{"compound": "BeP₂(001) surface", "space_group": "C2/c", "system": "7.5 Å film", "method": "HSE06", "calculated smallest valence-to-conduction band gap at the same k-point [eV]": 1.444}
{"compound": "HgBr2", "space_group": "P-3m1", "system": "sheet, 3 layers", "method": "r2SCAN+rVV10", "calculated smallest valence-to-conduction band gap at the same k-point [eV]": 2.160, "experimental value": "bulk HgBr2 (Cmc21): band gap 3.6 eV (diffuse reflectance)"}
{"compound": "β-As2Te3", "space_group": "R-3m", "system": "sheet, 3 layers", "method": "PBEsol+D3", "calculated smallest valence-to-conduction band gap at the same k-point [eV]": 0.457, "experimental value": "bulk As2Te3 (monoclinic, C2/m): band gap 1.0 eV (0 K)"}
{"compound": "Cu₂HfSe₃", "space_group": "P2₁/m", "system": "two-dimensional (2D) nanosheet, 1 layer", "method": "LDA", "calculated smallest valence-to-conduction band gap at the same k-point [eV]": 0.324}
{"compound": "Cd3STe2", "space_group": "Imm2", "method": "SCAN", "calculated smallest valence-to-conduction band gap at the same k-point [eV]": 0.808}
{"compound": "ClIPb", "space_group": "P3m1", "system": "two-dimensional (2D) nanosheet, 1 layer", "method": "HSE06", "calculated smallest valence-to-conduction band gap at the same k-point [eV]": 4.016}
{"compound": "BGaNP", "space_group": "C2/m", "method": "r2SCAN+D3(BJ)-ATM", "calculated smallest valence-to-conduction band gap at the same k-point [eV]": 2.080}
{"compound": "YAsS4", "space_group": "P-1", "method": "HSE06+D3", "calculated smallest valence-to-conduction band gap at the same k-point [eV]": 2.657}
{"compound": "W2S3Se", "space_group": "P21/m", "method": "HSE06@PBE", "calculated smallest valence-to-conduction band gap at the same k-point [eV]": 1.922}
{"compound": "Bi₃S₆Sb(100) surface", "space_group": "Cmc2₁", "system": "10.9 Å film", "method": "PBEsol", "remark": "doubtful: the cells may differ in a second way, such as a distortion that only some of them made, so their differences needn't come from the stated change", "calculated smallest valence-to-conduction band gap at the same k-point [eV]": 1.601}
{"compound": "H₆IrK₂Na(110) surface", "space_group": "Fm3̄m", "system": "11.3 Å film", "method": "HISS", "calculated smallest valence-to-conduction band gap at the same k-point [eV]": 3.800}
{"compound": "Hg2ZnS3", "space_group": "Cmc21", "method": "HSE06", "calculated smallest valence-to-conduction band gap at the same k-point [eV]": 1.254}
{"compound": "CaMg5Se6", "space_group": "C2/m", "system": "(010) surface, 11.7 Å film", "method": "N12", "calculated smallest valence-to-conduction band gap at the same k-point [eV]": 0.987}
{"compound": "Ga₂GeSe(110) surface", "space_group": "I4̄2d", "system": "6.1 Å film", "method": "HSE06", "calculated smallest valence-to-conduction band gap at the same k-point [eV]": 0.842}
{"compound": "ordered ZrS₀.₅Se₁.₅", "space_group": "Pmn2₁", "system": "two-dimensional (2D) nanosheet, 4 layers", "method": "HSE06+D3", "calculated smallest valence-to-conduction band gap at the same k-point [eV]": 1.087}
{"compound": "Cl₃FrTl", "system": "(110) slab, about 8 Å thick, with I for the outermost Cl", "method": "HSE06", "calculated smallest valence-to-conduction band gap at the same k-point [eV]": 1.282}
{"compound": "fergusonite LuNbO4", "space_group": "C2/c", "system": "(110) surface, 9.3 Å film", "method": "r2SCAN+D3(BJ)", "calculated smallest valence-to-conduction band gap at the same k-point [eV]": 3.995}
{"compound": "Se₃Y₂", "space_group": "Fddd", "method": "HSE06", "calculated smallest valence-to-conduction band gap at the same k-point [eV]": 2.212}
{"compound": "LuMoO4Cl", "space_group": "P-1", "method": "mTASK", "calculated smallest valence-to-conduction band gap at the same k-point [eV]": 4.493}
{"compound": "C₄HfSiZr₂(112̄0) surface", "space_group": "P3m1", "system": "5.2 Å film", "method": "HSE06", "calculated smallest valence-to-conduction band gap at the same k-point [eV]": 0.683}
{"compound": "AuCs₃O", "space_group": "P6₃/mmc", "method": "HSE06", "calculated smallest valence-to-conduction band gap at the same k-point [eV]": 2.430}
{"compound": "CdBr2", "space_group": "R-3m", "system": "sheet, 2 layers", "method": "rVV10", "calculated smallest valence-to-conduction band gap at the same k-point [eV]": 2.712}
{"compound": "hexagonal BaBr₂(101̄0) surface", "system": "14.6 Å film", "method": "GW (G0W0@r2SCAN)", "calculated smallest valence-to-conduction band gap at the same k-point [eV]": 6.531}
{"compound": "Ca₂N₃Nb(100) surface", "space_group": "C2/c", "system": "9.2 Å film", "method": "HSE06", "calculated smallest valence-to-conduction band gap at the same k-point [eV]": 2.561}